{"compound": "ordered Zr0.5Ti0.5Si", "space_group": "Pmc2_1", "method": "PBEsol+DMFT", "largest lasting moment of a d shell in the paramagnet [μB]": 0.040, "largest instantaneous moment of a d shell [μB]": 1.623, "mass enhancement of the quasiparticles": 1.093}
{"compound": "V2CuAl", "space_group": "I4/mmm", "method": "MS-B86bl", "volume [Å³ per atom]": 13.1}
{"compound": "YGaO2Se", "space_group": "P4mm", "method": "r²SCAN", "volume [Å³ per atom]": 16.3}
{"compound": "TiAuIn2", "space_group": "P4/mmm", "system": "uniaxial [001] strain of -1.2%", "method": "r²SCAN", "remark": "without LO-TO splitting", "top optical phonon [cm⁻¹]": 228}
{"compound": "V5Pd", "space_group": "Cmmm", "method": "HSE06", "remark": "without LO-TO splitting", "top optical phonon [cm⁻¹]": 303}
{"compound": "Ti2Cu", "space_group": "P2_1/m", "method": "PET-MAD-S 1.6 (machine-learned potential)", "remark": "doubtful; without LO-TO splitting", "top optical phonon [cm⁻¹]": 262}
{"compound": "AgBr", "space_group": "P4_2/mnm", "method": "PBEsol", "remark": "doubtful", "mean electronic relative permittivity": 4.617, "long-wavelength refractive index (mean over directions)": 2.149, "observed": "AgBr (Fm-3m): electronic permittivity 4.6 (from n squared); AgBr (bromargyrite, Fm-3m): refractive index 2.252 (at 589 nm)"}
{"compound": "Ca3IrAl3Si2", "space_group": "P-62m", "method": "PBEsol", "bulk modulus [GPa]": 81}
{"compound": "Ba2CaB2Se4S2", "space_group": "P-1", "method": "DD-RSH-CAM", "calculated smallest direct gap [eV]": 3.267}
{"compound": "InGaB2N4", "space_group": "Amm2", "system": "+3.6% uniaxial strain along [010]", "method": "HSE06", "calculated smallest direct gap [eV]": 3.069}
{"compound": "Ti2V", "space_group": "P-3m1", "method": "OFR2", "volume [Å³ per atom]": 15.5}
{"compound": "TiMoN2", "space_group": "Amm2", "method": "LDA", "density of states within about 0.2 eV of the Fermi level [states/eV per atom]": 0.286}
{"compound": "BaMg2Au2", "space_group": "I4/mmm", "method": "PET-MAD-S 1.6 (machine-learned potential)", "energy of formation [eV per atom]": -0.66}
{"compound": "Au2Ag2In3Sn5", "space_group": "Fmm2", "method": "r2SCAN+SOC", "energy of formation [eV per atom]": -0.05}
{"compound": "cubic ZrN", "system": "uniaxial [111] strain of -3%", "method": "TPSS", "calculated band gap [eV]": 0.00, "observed": "unstrained ZrN (Fm-3m): band gap 0 eV (a metal, no gap)"}
{"compound": "ordered Zr0.5Ti0.5S3", "space_group": "Pm", "method": "HSE06+D3", "calculated band gap [eV]": 1.45}
{"compound": "WSi5C6", "space_group": "C222", "method": "r²SCAN", "volume [Å³ per atom]": 10.9}
{"compound": "MgAgI3", "space_group": "R-3", "method": "r²SCAN", "density [g/cm³]": 4.868, "mean distance to the nearest neighbour [Å]": 2.800, "lattice constant a [Å]": 7.525, "lattice constant c [Å]": 21.41, "mean distance from the I site to its 3 nearest neighbours [Å]": 2.886}
{"compound": "NiSn", "space_group": "P63/mmc", "system": "on the lattice of AuSn", "method": "LDA (VWN)", "net moment [μB per atom]": 0.00}
{"compound": "TlCoF6", "space_group": "R-3", "method": "PBEsol+DMFT", "calculated band gap [eV]": 3.04}
{"compound": "In2AlGaS4", "space_group": "C2", "method": "HSE06", "remark": "doubtful: it includes the strain energy of another functional's geometry", "energy of mixing from InAlS2 and InGaS2 in the C2 structure [meV/atom]": 0.241}
{"compound": "titanite-type CaGe2O5", "space_group": "C2/c", "method": "TM", "remark": "doubtful: it includes the strain energy of another functional's geometry", "energy of formation [eV per atom]": -2.22}
{"compound": "SrLaCu", "space_group": "Cmcm", "method": "HSE06", "calculated band gap [eV]": 0.00}
{"compound": "SrTiF6", "space_group": "R-3", "method": "PBEsol", "volume [Å³ per atom]": 19.5}
{"compound": "Cs2TiF6", "space_group": "Fm-3m", "method": "PBEsol", "energy of formation [eV per atom]": -3.30}
{"compound": "VNb5N6", "space_group": "P-62m", "method": "PBEsol", "elastic constant C33 [GPa]": 673.3, "elastic constant C44 [GPa]": 208.2, "Poisson's ratio (Hill average)": 0.243, "longitudinal speed of sound in a polycrystal [km/s]": 8.700, "transverse speed of sound in a polycrystal [km/s]": 5.070, "elastic Debye temperature [K]": 774.3}
{"compound": "MoNi", "space_group": "P4/nmm", "method": "WC", "density of states within about 0.2 eV of the Fermi level [states/eV per atom]": 1.216, "mean Fermi velocity [10⁵ m/s]": 2.121}
{"compound": "double perovskite Sr2AlTaO6", "space_group": "Fm-3m", "system": "+2.4% uniaxial strain along [001]", "method": "LDA", "volume [Å³ per atom]": 11.5}
{"compound": "RuRhPt2", "space_group": "P4/mmm", "method": "r²SCAN", "remark": "without LO-TO splitting", "top optical phonon [cm⁻¹]": 211}
{"compound": "BaTa2O6", "space_group": "C2/m", "method": "LDA", "hole mass (harmonic mean over directions) [m_e]": 1.152}
{"compound": "Ba3S2Te", "space_group": "P-3m1", "method": "AM05", "elastic constant C13 [GPa]": 27.59, "elastic constant C33 [GPa]": 59.16, "elastic constant C44 [GPa]": 29.28, "Poisson's ratio (Hill average)": 0.259, "longitudinal speed of sound in a polycrystal [km/s]": 3.772, "transverse speed of sound in a polycrystal [km/s]": 2.152}
{"compound": "Ca4SeTe3", "space_group": "Cmmm", "system": "-1.5% uniaxial strain along [010]", "method": "r²SCAN", "lattice constant a [Å]": 8.897, "lattice constant b [Å]": 12.36, "lattice constant c [Å]": 4.444, "density [g/cm³]": 4.229, "mean distance to the nearest neighbour [Å]": 3.068, "shortest distance from Te to its first shell of neighbours [Å]": 3.090}